Computed values

rev-vdW-DF2 gives hexagonal BN ((0001) in-plane biaxial strain of -3%) (remark: doubtful) an orientationally averaged effective hole mass (harmonic average) of 0.938 m0.

MACE-MPA-0 (machine-learned potential) gives Mn2RhAuSb2 (P-4m2) a lowest Γ-point phonon frequency excluding acoustic modes (imaginary reported as negative) of 68.37 1/cm.

CHGNet 0.3.0 (machine-learned potential) predicts that rock-salt ZnS (Fm-3m) (started as rocksalt) has a volume per atom of 16.7 A^3/atom. When ZnS (10-layer polytype, P63mc) is measured, the volume is 19.76 Å³/atom (diffraction).

GFN1-xTB (tight binding) gives W2Se (C2/m) a D(E) averaged from about 0.4 eV below to about 0.4 eV above E_F of 0.548 states/eV per atom.

optB88-vdW predicts that NiCo2TiO6 (R3) has a magnetic moment per atom of 0.20 Bohr magnetons per atom.

HSE06 gives coesite (SiO2) ((100) in-plane biaxial strain of +2%) an onset of the high-absorption region (α ≥ 10/μm) of 9.251 eV, a reflectance at 589 nm of 4.518 %, a refractive index at 589 nm of 1.540, a k at 589 nm of 0.000, a refractive index at 193 nm of 1.642 and a k at 193 nm of 0.000. In experiments on unstrained SiO2 (coesite, C2/c), the refractive index is 1.596 (at 589 nm, mean index).

AK13 predicts that C5H3I2N (Fmm2) (under 1 GPa pressure) (remark: doubtful) has a m_e* of 6.76 m0.

HSE06 predicts that Ru4Co2PdNi (Amm2) (fixed Fe4Co2PdNi cell) has a magnetic moment per atom of 0.97 Bohr magnetons per atom.

PBEsol gives Cu6Fe2SnS8 (P-4m2) (+1.5% biaxial strain in the (001) plane) (remark: not the ground state) a magnetic moment per atom of 0.30 Bohr magnetons per atom.

PBEsol gives TiV3Mn4 (C2/m) a D(E) averaged from about 0.4 eV below to about 0.4 eV above E_F of 0.586 states/eV per atom, a spin polarization ratio near the Fermi energy of -9.33 %, a largest single-site spin moment (m_max) of 0.239 μB and a ΔE relative to the Pmmm configuration of 0.551 meV per atom.

r2SCAN gives an ultrathin sheet of GeSeTe (-1% equibiaxial in-plane strain) a lowest Γ-point phonon frequency excluding acoustic modes (imaginary reported as negative) of 66.17 1/cm.

r2SCAN+D3(BJ)-ATM gives C7H6ClN3O4S2 (P1) (+0.5% biaxial strain in the (001) plane) an energy difference ΔE with respect to the unstrained lattice of 0.030 meV per atom and a mean in-plane stress (negative in compression) of 0.125 GPa.